Computed values

LaRu2Ge2 [I4/mmm] by SCAN+rVV10 -> volume per atom 18.4 Å^3/atom
brownmillerite barium indate, +2% (001) biaxial strain by DFT-r2SCAN -> volume per atom 17.4 Å^3/atom; vs expt.: unstrained Ba2In2O5 (Ima2): volume = 16.97 Å³/atom (diffraction)
Al4C2SSe [I-4] by TM -> volume per atom 15.6 Å^3/atom
W2GaSi3 [P4mm] by DFT-r2SCAN -> volume per atom 13.9 Å^3/atom
silver aluminum selenide (AgAlSe2) [P3m1, no. 156], uniaxially strained by -0.75% along [1-100] by PBEsol+D3(BJ) -> volume per atom 20.1 Å^3/atom; vs expt.: unstrained AgAlSe2 (I-42d): volume = 23.83 Å³/atom (diffraction)
ordered In0.5Al0.5P0.25As0.75 [P3m1, no. 156] by DFT-HSE06 -> volume per atom 24.9 Å^3/atom
Ba2SnPbO6 [C2/m, no. 12], uniaxially strained by -1% along [100] by DFT-PBEsol -> volume per atom 14.8 Å^3/atom
K3ClBr2 [P-3m1, no. 164], at a pressure of 2 GPa by DFT-r2SCAN -> volume per atom 31.3 Å^3/atom
V3Mo [Immm, no. 71] by DFT-PBEsol -> volume per atom 13.5 Å^3/atom
Pt3In2S2 [R-3m, no. 166] by PET-OMAD-S (machine-learned potential) -> volume per atom 18.9 Å^3/atom
AgGaSe2O8 [C2/m] by DFT (LDA) -> volume per atom 12.6 Å^3/atom
Rb2AuH [R-3m, no. 166] by MS1 -> volume per atom 36.1 Å^3/atom
Cs2MoOBr5 [I4mm, no. 107] by MACE-MPA-0 (machine-learned potential) -> volume per atom 36.2 Å^3/atom
MgZnGe [F-43m, no. 216] by GAM -> volume per atom 20.6 Å^3/atom
Zn3CdSSeTe2 [Cm] by DFT-r2SCAN -> volume per atom 26.1 Å^3/atom
Ag3PS4 [Pmn21] by DFT-PBEsol -> volume per atom 20.6 Å^3/atom; vs expt.: volume = 21.32 Å³/atom (diffraction)
ZrTiPbN2 [Cmcm] by DFT-r2SCAN -> volume per atom 17.7 Å^3/atom
Ta3In [P4/mmm, no. 123] by r2SCAN+SOC -> volume per atom 18.7 Å^3/atom
AuAg3 [I4/mmm, no. 139] by DFT-HSE06 -> volume per atom 17.6 Å^3/atom
Sc2NbZn [P4/mmm, no. 123], -2.4% (100) biaxial strain by PET-OMat-S (machine-learned potential) -> volume per atom 19.2 Å^3/atom
ordered Cd0.375Mg0.625S0.75Se0.25 [P3m1, no. 156] by DFT-HSE06 -> volume per atom 24.6 Å^3/atom
Mg5ZnS2Te4 [P3m1, no. 156], +2.4% (0001) biaxial strain by HSEsol -> volume per atom 29.3 Å^3/atom
Be3ZnTe4 [P-43m] by DFT-r2SCAN -> volume per atom 24.1 Å^3/atom
ordered In0.5Ga0.25Al0.25Sb0.75As0.25 [P1, no. 1], +1% (001) biaxial strain by PET-MAD-S 1.6 (machine-learned potential) -> volume per atom 30.5 Å^3/atom